Calculated properties

With HSE, we obtain for HfTi₂CrC₄ (C2/m) a net magnetic moment μ of 0.25 μ_B/atom.
Calculations on OsS2Cl12 (C2/m) with r2SCAN+rVV10 yield a net magnetic moment μ of 0.13 μ_B/atom.
With HSE, we obtain for Ru₄CoAu₄ (I4/mmm) (-1.2% equibiaxial strain in (100)) a net magnetic moment μ of 0.89 μ_B/atom.
Calculations on KSmSe2 (R-3m) with r²SCAN yield a net magnetic moment μ of 1.25 μ_B/atom.
Experiment gives VPt3 (Pm-3m) a saturation moment per atom of 0.025 μB (4.2 K, high-field magnetization to 150 kOe). Calculations on Cu3Au-type VPt₃ with GGA-PBEsol (remark: doubtful) yield a net magnetic moment μ of 0.31 μ_B/atom.
With GGA-PBEsol, we obtain for V₄IrNi₃ (R-3m) (at 3 gigapascals) a net magnetic moment μ of 0.14 μ_B/atom.
Calculations on Cr₃Ge (Fm-3m) with r²SCAN yield a net magnetic moment μ of 0.50 μ_B/atom.
Calculations on Cu₄P₆N₁₂O (I-43m) with DFT-LDA yield a net magnetic moment μ of 0.15 μ_B/atom.
Calculations on Mn₄FeRu₃Ni₄Ga₄ (P-43m) (-0.75% uniaxial strain parallel to [111]) with GGA-PBEsol yield a net magnetic moment μ of 1.00 μ_B/atom.
Calculations on TiVO₄ (I4₁md) (-1% uniaxial strain parallel to [100]) with AM05 yield a net magnetic moment μ of 0.17 μ_B/atom.
With r2SCAN-L, we obtain for HfCrRuAl (F-43m) a net magnetic moment μ of 0.75 μ_B/atom.
Calculations on MgMnFe₂N (P4/mmm) with OFR2 yield a net magnetic moment μ of 0.86 μ_B/atom.
Experiment gives TlNiF3 (6H, P63/mmc) a saturation moment per atom of 0.084 μB (77 K). With r2SCAN+rVV10, we obtain for cubic perovskite TlNiF₃ (remark: not the ground state) a net magnetic moment μ of 0.40 μ_B/atom.
With GAM, we obtain for MnRhIr₆ (Fmmm) a net magnetic moment μ of 0.37 μ_B/atom.
With r2SCAN+rVV10, we obtain for TiAg₅ (Cmmm) a net magnetic moment μ of 0.27 μ_B/atom.
With AM05, we obtain for NiFe₃O₆ (Cmmm) (-4.5% uniaxial strain parallel to [001]) a net magnetic moment μ of 0.40 μ_B/atom.